Simulation summary

compound	symmetry	theory	remark	theoretical band gap [eV]	experiment
La₃Pt₄Zn₄	Immm	DFT-r2SCAN	-	0.0	-
Sn₂NbCl₈	C2/m	DFT-HSE06	-	1.6	-
K₂Tb₂ZrSe₆	C2/m	r2SCAN+rVV10	4f levels left out	1.7	-
Ba5PtAg2O	Cmc21	DFT-HSE06	-	0.0	-
RbPtNpS₃	Cmcm	r2SCAN+rVV10	-	0.0	-
ZnTe (zinc telluride)	Pmmn	r2SCAN+rVV10	-	1.6	ZnTe (F-43m): band gap = 2.39 eV (2 K)
W₃O₈	P2/c	DFT-HSE06	-	1.2	-
Ba₂Mg₃AgBi₄	P4̄m2	r2SCAN+rVV10	-	0.0	-
Ni4PdPt3	P4mm	DFT-r2SCAN	-	0.0	-
RuH₂Cl₆	C2/c	DFT-HSE06	-	1.5	-
Zr3Ru4Sn	R-3m	DFT-HSE06	-	0.5	-
Si(SeO₃)₂	P2₁/c	DFT-HSE06	-	6.2	-
Nb₂RhPt	I4/mmm	DFT-r2SCAN	-	0.0	-
KAg₂HfCl₈	P1̄	r2SCAN+rVV10	-	0.0	-
Y₆ZnS₄	Cmcm	DFT-HSE06	-	0.0	-
K₃VTe₄	I4̄3m	DFT-HSE06	-	1.3	-
CaCuAuGa₂	I4̄m2	DFT-r2SCAN	-	0.0	-
ordered Zr₀.₅Ti₀.₅S₃	Pm	r2SCAN+rVV10	-	0.9	-
LaAgMo2O8	P-3m1	DFT-HSE06	-	4.8	-
LiInTeS	Cc	DFT-HSE06	-	2.4	-
CaMg₁₄CoO₁₆	Pmmm	DFT-HSE06	-	4.6	-
Ag2Cu(NO3)4	P-1	DFT-HSE06	-	3.4	-
Ba₂AlCr₂F₁₁	P3₂	DFT-HSE06	-	4.7	-
Rh2VGa	P4/mmm	DFT-r2SCAN	-	0.0	-
BaSO₃ (barium sulfite)	P2₁/m	DFT-HSE06	-	5.8	-
Pr₄CoBr₅	C2/m	DFT-HSE06	4f levels left out	0.2	-
Cr2As3	C2/m	DFT-HSE06	-	0.0	-
EuCu₂SiS₄	I4̄2m	DFT-HSE06	-	2.2	EuCu2SiS4 (P3121): band gap = 2.36 eV
CaAg₃Zn	I4mm	DFT-r2SCAN	-	0.0	-
Rb₂PbRhCl₈	P1̄	DFT-HSE06	-	0.8	-
Rb2SrCaCl6	P21/c	DFT-HSE06	-	6.9	-
Ta₂CuP	P2₁/m	DFT-r2SCAN	-	0.0	-